Calculations on Fe2Ga2Ge [No. 164] with SevenNet-0 (machine-learned potential) (remark: not the ground state; without LO-TO splitting) yield a highest-frequency Γ mode without LO–TO splitting of 226 cm⁻¹.
With rVV10, we obtain for BaBi2O4 [C2/m] (at 1.5 GPa) (remark: without LO-TO splitting) a highest-frequency Γ mode without LO–TO splitting of 615 cm⁻¹.
Calculations on Ga2Li2STe3 [No. 5] with MACE-MPA-0 (machine-learned potential) (remark: without LO-TO splitting) yield a highest-frequency Γ mode without LO–TO splitting of 326 cm⁻¹.
Calculations on In2Al3P3As2 [R3m] with DFT-PBEsol yield a hole effective mass (harmonic mean over directions) of 0.231 m_0, a GH of 36.61 GPa, a Young's modulus (Voigt–Reuss–Hill average) of 93.95 GPa, an elastic modulus C11 of 127.8 GPa and an elastic modulus C12 of 47.52 GPa.
With PBEsol+SOC, we obtain for L12 MnPt3 [No. 221] an average DOS within approximately ±0.2 eV of the Fermi level of 0.862 states/eV per atom, a max. atomic spin moment ms of 3.704 μB and a largest orbital moment magnitude on any atom of 0.016 μB. When MnPt3 (Pm-3m) is measured, the ordered moment is 3.64 μB (Cu3Au type, for Mn).
Calculations on InIrLiNb [No. 216] with PET-MAD-S 1.6+D3(BJ) (machine-learned potential) yield a lowest zone-center optical phonon frequency (negative if imaginary) of 172.0 cm⁻¹, an isotropic average of the lattice thermal conductivity tensor at room temperature of 8.099 W/(m K) and a mean κ_lat of the monoisotopic crystal at room temperature of 8.127 W/(m K).
Calculations on Hg4PbSe2Te3 [No. 12] with hybrid DFT (HSE06) yield an average DOS within approximately ±0.2 eV of the Fermi level of 0.214 states/eV per atom.
Calculations on B2W2Zr [No. 139] with SevenNet-0 (machine-learned potential) yield an E_f of -0.36 eV/atom.
With r²SCAN+D4, we obtain for Cd2InNaS4 [No. 121] an average high-frequency dielectric constant of 4.821 and a static refractive index n(0) averaged over directions of 2.196.
Calculations on IrMo4Rh3 [No. 139] with revTPSS (remark: doubtful: it includes the strain energy of another functional's geometry) yield an E_f of -0.22 eV/atom.
Calculations on F6SnSr [No. 148] with DFT (r2SCAN) yield a mass per unit volume of 5.047 g/cm3, an avg. NN distance rNN of 2.060 Å, an a-axis lattice constant of 7.150 Å, a c-axis length of 7.142 Å and a ⟨d⟩ from the Sr site to its 12 NNs of 2.730 Å.
With DFT (r2SCAN), we obtain for LiIrSe2 [R-3m] (-3% biaxial strain in the (11-20) plane) (remark: doubtful) a total (electronic + ionic) dielectric constant of 30.4.
Calculations on PdAuAgIn [Pmmm] (on the lattice of PdAuCuIn) with DFT (r2SCAN) yield an avg. NN distance rNN of 2.766 Å and a ⟨d⟩ from the Ag site to its 12 NNs of 2.832 Å.
With r²SCAN+D3(BJ)-ATM, we obtain for B2Ir2RhSc [No. 65] an average DOS within approximately ±0.2 eV of the Fermi level of 0.363 states/eV per atom.
Calculations on Cd2Te3Zn [No. 36] with PET-MAD-S 1.6+D3(BJ) (machine-learned potential) yield an isotropic aggregate VS of 1.618 km s⁻¹ and a Debye temperature (elastic) of 170.2 K.
With DFT (r2SCAN), we obtain for Nb2Ta2V [No. 12] an average DOS within approximately ±0.2 eV of the Fermi level of 1.433 states/eV per atom.
Calculations on O6ScY3 [No. 148] (uniaxial [11-20] strain of -1%) with DFT-PBEsol yield a lowest zone-center optical phonon frequency (negative if imaginary) of 105.2 cm⁻¹, an average high-frequency dielectric constant of 4.195 and a static refractive index n(0) averaged over directions of 2.048.
With DFT (LDA), we obtain for Ba4MgTe5 [No. 166] an E_f of -1.66 eV/atom.
Calculations on S3Sc2 [No. 70] with hybrid DFT (HSE06) yield a theoretical smallest direct gap of 2.024 eV. In experiments on it, the band gap is 2.8 eV.
Calculations on Au3Fe [No. 59] with DFT (LDA) yield a theoretical E_gap of 0.00 eV.
With LAK, we obtain for AgPd3 [No. 221] (ε_biax = -0.75% in the (001) plane) (remark: doubtful) a Fermi-surface average of vF of 3.107 10⁵ m/s.
Calculations on Cl3I3In2KY [No. 1] with DFT-PBEsol (remark: doubtful) yield a hole effective mass (harmonic mean over directions) of 0.780 m_0.
Calculations on Ni2O4Si [No. 227] (ε_biax = +3% in the (111) plane) with DFT-PBEsol yield a V/N of 9.5 Å^3/atom. In the lab, unstrained Ni2O4Si (Fd-3m) shows a volume of 9.30 Å³/atom (296 K, diffraction).
Calculations on La2RhPtGa6 [Amm2] with optPBE-vdW (remark: doubtful: it includes the strain energy of another functional's geometry) yield an E_f of -0.74 eV/atom.
With DFT-PBEsol, we obtain for Al2GaN4Y [No. 25] an isotropic aggregate VS of 3.680 km s⁻¹ and a Debye temperature (elastic) of 532.9 K.
With DFT (r2SCAN), we obtain for CGeSi3Sn5 [No. 8] (ε_biax = -4.5% in the (001) plane) (remark: without LO-TO splitting) a highest-frequency Γ mode without LO–TO splitting of 571 cm⁻¹.
With r²SCAN+SOC, we obtain for Al4Ti3W [No. 12] a V/N of 15.7 Å^3/atom.
Calculations on Au3GaBi2 [I4/mmm] with SevenNet-0 (machine-learned potential) yield a V/N of 24.7 Å^3/atom.
Calculations on AlCo4Nb [No. 216] (uniaxial [001] strain of +0.75%) with MACE-MPA-0 (machine-learned potential) yield a V/N of 12.2 Å^3/atom.
With DFT (r2SCAN), we obtain for GeSr2 [No. 225] (uniaxial [111] strain of -1.5%) a V/N of 37.0 Å^3/atom. As measured, unstrained GeSr2 (Pnma) has a volume of 33.67 Å³/atom (diffraction).
With hybrid DFT (HSE06), we obtain for AgCNS [No. 58] (ε_biax = +1.5% in the (001) plane) a V/N of 22.6 Å^3/atom. Experiment gives unstrained AgCNS (Pnnm) a volume of 20.16 Å³/atom (diffraction).
Calculations on gahnite (Al2O4Zn) (-2.25% axial strain along [110] at fixed cross-section) with hybrid DFT (HSE06) yield a lowest zone-center optical phonon frequency (negative if imaginary) of 196.6 cm⁻¹.